DFT results

Task: estimate the PBEsol result for HfO2: the (−111) surface of monoclinic HfO2 with 2 Cl, 2 F and 2 H added, structure 6e8b1f.
Answer: E − E<sub>start</sub> -1.11 eV

Task: estimate the HSE06 defect energies with mass action result for a crystal of WS<sub>2</sub> grown at anion share 0.8 and a temperature of 900 °C, with tantalum doping of 10^20.7 per cm³ (remark: an upper limit).
Answer: decimal logarithm of the compensation charge density in cm⁻³ 12

Q: What does DFT-PBE give for Th<sub>3</sub>CN<sub>2</sub> [Immm, no. 71]?
A: The calculated VBM–CBM gap is 0.00 eV.

Q: What does r2SCAN+rVV10 give for InZrF<sub>7</sub> [P2<sub>1</sub>, no. 4]?
A: The electron effective mass for density of states calculations is 6.23 m_0, the lightest principal electron mass is 2.45 m_0, the largest principal value of the conduction-band effective mass tensor is 15.89 m_0, the CB to CB+1 separation ΔE at the CBM k-point is 0.16 eV, the m*<sub>DOS</sub>,h is 27.20 m_0 and the minimum eigenvalue of the hole effective-mass tensor is 30.08 m_0.

Task: estimate the DFT-PBE result for the La<sub>2</sub>Ac(10-11) surface [P6/mmm, no. 191].
Answer: workfunction 2.89 eV

Task: estimate the DFT-r2SCAN result for Rh<sub>2</sub>TiSn [I4/mmm, no. 139].
Answer: magnetic moment per atom 0.00 μB per atom

Task: estimate the r2SCAN+rVV10 result for CsSnBr2Cl [Pnma].
Answer: magnetic moment per atom 0.00 μB per atom

Task: estimate the r2SCAN+rVV10 result for chalcopyrite LiAlTe<sub>2</sub>.
Answer: formation energy per atom -0.83 eV atom⁻¹

Q: What does r2SCAN+rVV10 give for LiAgI2 [I41/amd]?
A: The volume per atom is 27.6 Å3/atom.

Q: What does DFT-r2SCAN give for Ba<sub>5</sub>Ta<sub>2</sub>O<sub>10</sub> [C2, no. 5]?
A: The formation energy per atom is -3.17 eV atom⁻¹.

Experimentally, BaRh2B2 (I4/mmm) has a volume of 17.24 Å³/atom (diffraction).
Task: estimate the DFT-r2SCAN result for BaRh<sub>2</sub>B<sub>2</sub> [Fddd, no. 70].
Answer: volume per atom 16.0 Å3/atom

Task: estimate the DFT-r2SCAN result for interstitial H in WReB4 [P-6m2].
Answer: H–host binding energy for a single guest atom -0.54 eV, excess volume of the cell with one added H atom over the pristine cell 2.3 Å^3 and Δμ<sub>tot</sub> of the cell upon incorporation of a single H atom 0.00 Bohr magnetons

Task: estimate the HSE (25% exact exchange in Si, 33% in Ge) defect energies with mass action result for Si, doped with 10^20.04 cm⁻³ B, grown at 850 °C.
Answer: log₁₀ of the hole density in cm⁻³ 20.04 and dopant chemical potential relative to saturation 0.518 eV

Q: What does r2SCAN+rVV10 give for Rb<sub>3</sub>ScAs<sub>2</sub> [Ibam, no. 72]?
A: The magnetic moment per atom is 0.00 μB per atom.

Q: What does r2SCAN+D4 give for 1T-ZrTe<sub>2</sub>?
A: The E<sub>exf</sub> is 15.9 meV/Å^2 and the exfoliation energy E<sub>exf</sub> (dispersion term omitted) is 6.0 meV/Å^2.

Task: estimate the DFT-r2SCAN result for the Hf<sub>3</sub>Te<sub>2</sub>(001) surface [I4/mmm, no. 139].
Answer: workfunction 4.04 eV

Task: estimate the r2SCAN+rVV10 result for the (001) surface of TlAg3Te2 [C2/m].
Answer: IP 4.13 eV

Task: estimate the DFT-r2SCAN result for Er<sub>4</sub>VHO<sub>3</sub>(C<sub>2</sub>O<sub>4</sub>)<sub>2</sub>(HPO<sub>3</sub>)<sub>3</sub>·8H<sub>2</sub>O [P1, no. 1].
Answer: crystallographic density D<sub>x</sub> 3.58 g/cm^3 and energy relative to competing phases 129 meV per atom

Q: What does DFT-r2SCAN give for the ScB<sub>6</sub>S<sub>4</sub>(11-20) surface [R-3, no. 148]?
A: The surface energy σ is 0.70 J m⁻².

Task: estimate the DFT-r2SCAN result for double perovskite Cs<sub>2</sub>NaYCl<sub>6</sub>.
Answer: self-trapping energy E<sub>ST</sub> of a hole 1.04 eV and position of the hole polaron level relative to the valence band edge 3.02 eV

Task: estimate the DFT-r2SCAN result for the (10-12) surface of AcCuPb [P63/mmc].
Answer: E<sub>ad</sub> (intact CH<sub>4</sub>, r2SCAN) -0.20 eV

Q: What does DFT-r2SCAN give for Rh<sub>2</sub>CuGa [Fm-3m, no. 225]?
A: The formation energy per atom is -0.41 eV atom⁻¹.

Task: estimate the r2SCAN+rVV10 result for La<sub>2</sub>ThSi<sub>2</sub> [P4/mbm, no. 127].
Answer: formation energy per atom -0.65 eV atom⁻¹

Q: What does DFT-r2SCAN give for W10NiC10 [P3m1]?
A: The formation energy per atom is -0.05 eV atom⁻¹.

Q: What does r2SCAN+rVV10 give for the (010) surface of NaPaO3 [Pnma]?
A: The surface energy σ is 1.23 J m⁻².

Task: estimate the DFT-r2SCAN result for LaPtTl [P-62m, no. 189].
Answer: crystallographic density D<sub>x</sub> 12.14 g/cm^3, energy relative to competing phases -18 meV per atom, atomisation energy per atom 4.83 eV atom⁻¹ and electronic density of states at the Fermi level N(E<sub>F</sub>) 0.68 per eV per atom

Task: estimate the DD-RSH-CAM with spin-orbit coupling result for Li4BrCl3 [P-43m].
Answer: calculated DD-RSH-CAM E<sub>g</sub>(min. direct) − E<sub>g</sub>(fundamental) 0.00 eV

Task: estimate the r2SCAN+rVV10 result for the (110) surface of ScF3 [Pm-3m].
Answer: surface energy σ 0.90 J m⁻²

Experimentally, ZrO2 (P42/nmc) has a volume of 11.16 Å³/atom (diffraction).
Task: estimate the DFT-r2SCAN result for ZrO<sub>2</sub> [P4<sub>2</sub>/nmc, no. 137].
Answer: volume per atom 11.3 Å3/atom

In experiments on NpAl4 (Imma), the density is 6.037 g/cm³ (X-ray density).
Task: estimate the DFT-r2SCAN result for NpAl<sub>4</sub> [Imma, no. 74].
Answer: crystallographic density D<sub>x</sub> 6.04 g/cm^3, energy relative to competing phases -13 meV per atom, atomisation energy per atom 4.06 eV atom⁻¹ and electronic density of states at the Fermi level N(E<sub>F</sub>) 0.33 per eV per atom

Q: What does r2SCAN+U ΔSCF, scaled to measurement give for CaSiN2 [I-42d]?
A: The position of the lowest-energy 4f-5d absorption band of Eu(II) is 2.21 eV and the 5d → 4f emission energy E<sub>em</sub> of Eu²⁺ is 2.03 eV.

Q: What does DFT-r2SCAN give for Cs<sub>2</sub>Zn<sub>3</sub>S<sub>4</sub> [P4<sub>2</sub>/mcm, no. 132]?
A: The calculated VBM–CBM gap is 2.87 eV.